DFT results

Cu2Sr8Li2NaSi4Cl5 [R-3m, rhombohedral] was studied in r2SCAN+rVV10, where its mean surface energy of the equilibrium morphology equals 0.62 J m⁻², its percentage of total facet area from the dominant form in the equilibrium morphology equals 40 %, its ECS flatness equals 1.81, its elongation of the Wulff shape equals 1, its sphericity of the Wulff shape equals 0.88 and its formation energy at a particle size of 5 nm equals -1.130 eV per atom. Within HSE, V2NaO4F [Pmmn, orthorhombic] is found to have a formation energy per atom of -2.7 eV per atom. The (11-2) surface of Al9Rh3Sc2 [C2/c, monoclinic] was studied in r²SCAN, where its surface energy σ equals 1.9 J m⁻². Within r²SCAN, Ti3C [R-3m, rhombohedral] (non-spin-polarized) is found to have a formation energy per atom of -0.5 eV per atom. LuBa2Si2O2Se4F3 [P4/mmm, tetragonal] was studied in r²SCAN, where its cell volume per atom equals 25 A^3/atom. Ni(NO3)2 (nickel nitrate) [P-3, trigonal] was studied in r2SCAN+U+rVV10, where its formation energy per atom equals -0.6 eV per atom. Measurements on Ni(NO3)2 (phase not stated) find a formation enthalpy of -102.2 kcal/mol (298 K). Within HSE06 with spin-orbit coupling, NaBiS2 (sodium bismuth sulfide) [P41212, tetragonal] is found to have a calculated band gap of 0.8 eV. In experiments on NaBiS2 (alloy, Fm-3m), the band gap is 1.4 eV (nanostructure, optical absorption). CuMg4O5 [C2/m] (ion: O, by: vacancy, directions: 1) was studied in r2SCAN+U (on a learned potential's structures, which DFT didn't relax again where its forces were small, with any size correction from that potential's own relaxations), where its diffusion barrier of oxygen vacancies along the easiest route equals 2.57 eV. Al3SiCN3 [Cmc21, orthorhombic] was studied in HSE, where its calculated band gap equals 4.6 eV. Ti12V24CuC30 [C2/m] (no spin) was studied in r²SCAN, where its formation energy per atom equals -0.7 eV per atom. Mn3Hg2O8 [C2/m, monoclinic] was studied in r2SCAN+U, where its density equals 7.57 g/cm³ and its energy above the convex hull of competing phases equals -6 meV/atom. The (101) surface of Sn5Pt3Pb4O24 [P2, monoclinic] was studied in r²SCAN (remark: may be polar), where its surface energy σ equals 1.4 J m⁻². Within r2SCAN+U, ZnB2O4 [I-4] (no spin) is found to have a bulk modulus K of 201 GPa. Within r2SCAN+U+rVV10, the (11-1) surface of CuNbO3 [C2/m] is found to have an ionization potential (IP) of 5.9 eV. Zr10ON10 [P3, trigonal] was studied in r²SCAN, where its net magnetization equals 0.0 Bohr magnetons per atom. Within GGA-PBEsol, the (101) surface of VSeS [Imma] is found to have a surface energy σ of 0.4 J m⁻².